DFT results

## boron nitride (BN) (P-6m2), ε_biax = -1.5% in the (0001) plane
non-SCC DFTB+LJ (tight binding) results
remark: doubtful
electron effective mass: 0.75 m_e

## greenockite (cadmium monosulfide)
SCAN results
electron effective mass: 0.15 m_e
experiment: electron mass = 0.2 m_e (0 K)

## InAlPAs (Pmm2), ε_biax = -1% in the (001) plane
PBEsol+D3(BJ) results
remark: doubtful
electron effective mass: 0.31 m_e

## vacancy-ordered double perovskite Cs2SnCl6 (Fm-3m), at 4.5 GPa
GLLB-SC results
electron effective mass: 0.44 m_e

## KZnAs (P-6m2)
WC results
remark: doubtful: the gap is so narrow that the bands may be inverted
electron effective mass: 0.04 m_e

## zinc-blende InP (F-43m), -2.4% uniaxial strain along [111]
GGA-PBEsol results
electron effective mass: 0.05 m_e
experiment: unstrained InP (zincblende, F-43m): electron mass = 0.077 m_e (300 K)

## YGaN2 (P-4m2), ε_biax = -3% in the (001) plane
r2SCAN meta-GGA results
electron effective mass: 0.25 m_e

## pyrite ferrous disulfide, under 20 GPa
GLLB-SC results
electron effective mass: 0.38 m_e

## 3C-carborundum, under 10 GPa
GGA-PBEsol results
electron effective mass: 0.28 m_e
experiment: SiC (zincblende, F-43m) at ambient pressure: electron mass = 0.31 m_e

## anatase titanium(IV) oxide, ε_biax = -1% in the (001) plane
r2SCAN meta-GGA results
electron effective mass: 0.63 m_e
experiment: unstrained TiO2 (anatase, I41/amd): electron mass = 1 m_e (single crystal)

## wurtzite ZnO (P63mc)
GGA-PBEsol results
electron effective mass: 0.14 m_e
experiment: electron mass = 0.24 mₑ

## ScInN2 (P-4m2), -1% biaxial strain in the (001) plane
GGA-PBEsol results
electron effective mass: 0.27 m_e

## InAlO3 (R3m), +1.2% biaxial strain in the (0001) plane
GGA-PBEsol results
electron effective mass: 0.26 m_e

## ordered Ga0.25Al0.75N (I-42m), ε_biax = -3% in the (100) plane
GLLB-SC results
electron effective mass: 0.34 m_e

## Sc2AlN3 (P3m1)
rSCAN results
electron effective mass: 1.62 m_e

## zinc-blende ZnS, under 3 GPa
PW91 results
electron effective mass: 0.18 m_e
experiment: ZnS (zincblende, F-43m) at ambient pressure: electron mass = 0.3 m_e (298 K)

## AlBPSb (P3m1)
GGA-PBEsol results
electron effective mass: 0.27 m_e

## ZnGeN2 (R-3m)
PBEsol+D3 results
electron effective mass: 0.41 m_e

## rock-salt barium monosulfide, ε_biax = -2% in the (001) plane
PBE+D3(BJ) results
remark: doubtful
electron effective mass: 0.42 m_e

## ordered AlP0.5As0.5 (P3m1)
GGA-PBE results
remark: doubtful
electron effective mass: 0.33 m_e

## cubic antiperovskite Ca3NSb, at the lattice parameters of Ca3NBi
GGA-PBE results
electron effective mass: 0.18 m_e

## CdAlGaS4 (I-4)
DFT-LDA results
electron effective mass: 0.23 m_e

## beryllium telluride (BeTe) (F-43m)
mBJ results
electron effective mass: 0.39 m_e

## rock-salt potassium fluoride
GGA-PBE results
electron effective mass: 0.55 m_e

## hafnium germanate (HfGeO4) (I41md)
r2SCAN meta-GGA results
electron effective mass: 0.36 m_e

## tetragonal BaO2 (I4/mmm), at 7.5 GPa
r2SCAN meta-GGA results
electron effective mass: 0.51 m_e

## ordered Ga0.5Al0.5P (P-4m2)
GGA-PBE results
remark: doubtful
electron effective mass: 0.35 m_e

## CdPbSe2 (P-4m2)
revPBE results
electron effective mass: 0.31 m_e

## ordered AlP0.5Sb0.5 (P3m1), under 0.5 GPa
r²SCAN+D4 results
electron effective mass: 0.19 m_e

## cubic BAs (F-43m), -3% biaxial strain in the (001) plane
revPBE results
electron effective mass: 0.29 m_e

## zinc-blende aluminium arsenide, ε_biax = +2% in the (111) plane
GGA-PBE results
electron effective mass: 0.33 m_e
experiment: unstrained AlAs (F-43m): electron mass = 0.71 m_e (density-of-states, X minimum)

## GaAlN2 (R3m), at 3 GPa
GGA-PBEsol results
electron effective mass: 0.23 m_e